| Formula | Symmetry | System | Functional | Result | expt. |
|---|---|---|---|---|---|
| MgTe₂Zr | P6₃/mmc, hexagonal | - | hybrid DFT (HSE06) | heat of formation -0.95 eV/atom | - |
| C₁₇H₂₂B₁₀ | P-1, triclinic | at 4 GPa | PET-OMat-S+D3(BJ) (machine-learned potential) | cell volume per atom 7.6 Å³/atom | C17H22B10 (P-1) at ambient pressure: volume 9.63 Å³/atom (293 K, diffraction) |